DFT results

Crystal	Space group	Case	Theory	Remark	Result	measured
Mg2SiO4	P-3m1, no. 164	-0.75% [1-100] uniaxial strain	DFT-r2SCAN	-	cell volume per atom 10 Å³/atom	unstrained Mg2SiO4 (Pnma): volume = 10.37 Å³/atom (295 K, diffraction)
Rh2CoGe	I4/mmm	on the lattice of Rh2CoSn	DFT (LDA)	-	near-Fermi-level density of states (DOS, window half-width ≈ 0.2 eV) 1.135 states/eV per atom; mean Fermi speed 2.458 10⁵ m/s; near-EF spin polarization -43.84 %; max. atomic spin moment ms 1.696 μB; MCA energy (positive for easy-axis anisotropy) -0.168 meV/atom; magnetocrystalline anisotropy energy density (positive for an easy axis) -1.946 MJ/m³	-
intermetallic CdFeIr2	Fm-3m, no. 225	-	DFT-PBEsol	-	near-Fermi-level density of states (DOS, window half-width ≈ 0.2 eV) 0.475 states/eV per atom; mean Fermi speed 4.528 10⁵ m/s; near-EF spin polarization 63.26 %; modulus of rigidity (Hill average) 63.56 GPa; E_VRH 174.7 GPa; elastic stiffness constant C11 267.3 GPa	-
C4Cl4S3	P-1, no. 2	P = 3 GPa	HSE06+D3	-	cell volume per atom 18 Å³/atom	C4Cl4S3 (P-1) at ambient pressure: volume = 21.18 Å³/atom (180 K, diffraction)
lanthanum copper zirconium sulfide (La3CuZrS7)	P6_3, no. 173	biaxially strained by +2.4% in the (10-10) plane	DFT-PBEsol	-	hole effective mass (harmonic mean over directions) 1.241 mₑ; E_strained − E_unstrained 5.566 meV/atom; average in-plane stress (tensile positive) 1.464 GPa	-
uranium gold arsenide (UAuAs2)	P4/nmm, no. 129	-	DFT-PBEsol	-	net spin moment 0.5 μB per atom	-
thallium manganese chloride (Tl3MnCl5)	I4/mcm, no. 140	-	DFT-PBEsol	-	electron effective mass 1.57 mₑ	-
C10H12As2O4	P-1, no. 2	-	r²SCAN+D3(BJ)-ATM	doubtful	hole effective mass (harmonic mean over directions) 3.919 mₑ	-
scandium aluminum gallium nitride (ScAl2Ga2N5)	I-4m2, no. 119	biaxially strained by +0.5% in the (001) plane	DFT-HSE06	-	calculated band-gap energy 3.7 eV	-
hexagonal TaSi2	-	-1% [11-20] uniaxial strain	DFT-r2SCAN	-	lattice constant c 6.565 Å; ρ_calc 9.158 g/cm³; average nearest-neighbor distance 2.566 Å; shortest center-to-vertex distance in the Ta coordination polyhedron 2.601 Å; longest Ta bond length in the first coordination shell 2.836 Å; average lateral strain 0.159 %	unstrained TaSi2 (CrSi2 type, P6222): a = 4.778, c = 6.558 Å; unstrained TaSi2 (P6222): density = 9.08 g/cm³
intermetallic MnRh5Cu2	I4/mmm, no. 139	biaxially strained by -0.8% in the (100) plane	DFT-r2SCAN	-	near-Fermi-level density of states (DOS, window half-width ≈ 0.2 eV) 1.091 states/eV per atom; near-EF spin polarization 39.60 %; max. atomic spin moment ms 3.669 μB; E_strained − E_unstrained 1.402 meV/atom; average in-plane stress (tensile positive) -2.191 GPa	-
Zr6P3Se4S2	C2/m, no. 12	-	rev-vdW-DF2	-	E_f -1.5 eV atom⁻¹	-